BiCl3 (bismuth chloride), 2D sheet
functional: GGA-PBE
calculated Eg (direct): 3.322 eV

Na2Cu2SeTe in P4mm
functional: r2SCAN+rVV10
calculated Eg (direct): 0.755 eV

VReSe2S2, 2D sheet, uniaxial strain of -0.5% in the sheet plane, transverse to the shortest primitive vector
functional: r²SCAN
calculated Eg (direct): 1.289 eV

Sn3Si7 in Imm2
functional: GGA-PBEsol
calculated Eg (direct): 0.341 eV

ordered Mg0.5Zn0.5O in Cm, no. 8
functional: r²SCAN
calculated Eg (direct): 2.479 eV
experimental value: Mg0.5Zn0.5O (alloy, P63mc): band gap = 4.5 eV (film)

In3GaAsSb3 in Cm, +1.5% uniaxial strain along [100]
functional: mBJ
calculated Eg (direct): 0.287 eV

Cd4Hg2SeS5 in P3m1, no. 156
functional: GGA-PBE
calculated Eg (direct): 0.245 eV

ordered GaP0.25As0.75 in P3m1, no. 156, external pressure of 4.5 GPa
functional: GW (G0W0@PBE)
calculated Eg (direct): 1.387 eV
experimental value: GaP0.25As0.75 (alloy, F-43m): band gap = 1.72 eV (film, photoluminescence)

MgZnSiGeO6 in R3, no. 146
functional: GLLB-SC
calculated Eg (direct): 5.807 eV

AlN (aluminum nitride), +2.4% axial strain in the [11-20] direction
functional: GGA-PBE
calculated Eg (direct): 3.991 eV
experimental value: unstrained AlN (wurtzite, P63mc): band gap = 6.2 eV (298 K)

CaSnPbCl6 (calcium tin lead chloride) in P312, no. 149, under biaxial strain of +2.4% in the (0001) plane, other dimensions fixed
functional: GGA-PBEsol
calculated Eg (direct): 2.768 eV

Sn8S2Se3Te3 in Pmm2, no. 25
functional: HSE
calculated Eg (direct): 0.367 eV

In5AlN6 (indium aluminum nitride) in P-4m2, no. 115, (001) plane strained biaxially by +0.75%
functional: r²SCAN
calculated Eg (direct): 0.317 eV

TlScF4 (thallium scandium fluoride) in P4/mmm, no. 123, +3% axial strain in the [001] direction
functional: GW (G0W0@LDA)
calculated Eg (direct): 7.341 eV

HfZrS2Se2, 2D sheet, biaxial strain ε∥ = +2%
functional: HSE06@PBE
calculated Eg (direct): 1.861 eV

rock-salt CaTe in Fm-3m
functional: GW (G0W0@PBE)
calculated Eg (direct): 3.911 eV